DFT results

| crystal | symmetry | system | theory | remark | result | expt. |
|---|---|---|---|---|---|---|
| MnFeNi6 | P4/mmm | - | DFT-PBEsol | - | magnetic moment per atom 1.25 μB/atom | - |
| vanadium chromium nitride (V4CrN5) | I4/m, #87 | lattice fixed to that of Ti4CrN5 | DFT-PBEsol | - | magnetic moment per atom 0.04 μB/atom | - |
| Li6PBi | P-6m2, #187 | +1.5% (0001) biaxial strain | DFT-PBE | - | lowest ω_opt(Γ) (< 0 if imaginary) 75.67 1/cm | - |
| Mo3Sb7 (molybdenum antimonide) | Im-3m, #229 | - | DFT-PBEsol | - | D(E) averaged from about 0.4 eV below to about 0.4 eV above E_F 0.840 states/eV per atom | - |
| Ca6ZnCoTi2O12 | R32 | - | SevenNet-l3i5 (machine-learned potential) | - | stiffness matrix element C44 40.53 GPa | - |
| Al2NP | R3m, #160 | +2% (0001) biaxial strain | PBE+D3(BJ) | without LO-TO splitting | highest phonon wavenumber at q = 0 (without LO–TO splitting) 645 1/cm | - |
| lithium titanium molybdenum oxide (Li2TiMoO6) | R3, #146 | +3% (11-20) biaxial strain | DFT-PBE | doubtful | effective mass of electrons 1.93 m0 | - |
| ZnCdSeTe | P3m1, #156 | +0.5% (0001) biaxial strain | DFT-PBEsol | - | perpendicular strain ε_⊥ along the (0001) normal -0.347 % | - |
| body-centered cubic tungsten | - | - | DFT-r2SCAN | - | DOS at the Fermi level 0.373 states/eV per atom; Fermi velocity averaged over the Fermi surface 8.657 10⁵ m/s | - |
| potassium scandium tin oxide (KScSn2O6) | Pmm2, #25 | -0.75% (010) biaxial strain | PET-OMat-S (machine-learned potential) | - | elastic strain energy 0.966 meV/atom; avg. in-plane stress (+ = tension) -1.494 GPa | - |
| SiO2 (silica) | P213, #198 | - | DFT-PBEsol | - | mean atomic volume 15.3 Å³ per atom | volume = 15.29 Å³/atom (diffraction) |
| ScGe2GaS5 | P3m1, #156 | - | DFT-PBEsol | doubtful: the gap is so narrow that the bands may be crossed or inverted | calculated E_gap 0.03 eV | - |
| A15 trimolybdenum silicide | Pm-3n, #223 | -1% (110) biaxial strain | CHGNet 0.3.0 (machine-learned potential) | - | elastic strain energy 2.659 meV/atom; avg. in-plane stress (+ = tension) -2.854 GPa | - |
| PaN | P63mc | - | rev-vdW-DF2 | - | formation energy from the elements -1.27 eV atom⁻¹ | - |
| WSSe | - | freestanding sheet, in-plane ε_xx = ε_yy = +1.5% | DFT-HSE06 | - | calculated E_gap 2.12 eV | - |
| 4H-silicon carbide | - | initial symmetry P63mc, configuration 2 | DFT-PBEsol | - | mean atomic volume 10.3 Å³ per atom | SiC (R3m): volume = 10.33 Å³/atom (diffraction) |